Compound & Symmetry & Method & Result & experimental value \\
\hline
Heusler Co2MnSi & No. 225 & DFT-PBE & spin moment of Mn 2.90 μB & ordered moment = 3.57 μB (Heusler, for Mn) \\
ScAu2 & No. 139 & AM05 & formation energy -0.8 eV per atom & formation enthalpy = -250.2 kJ/mol (high-temperature direct synthesis calorimetry) \\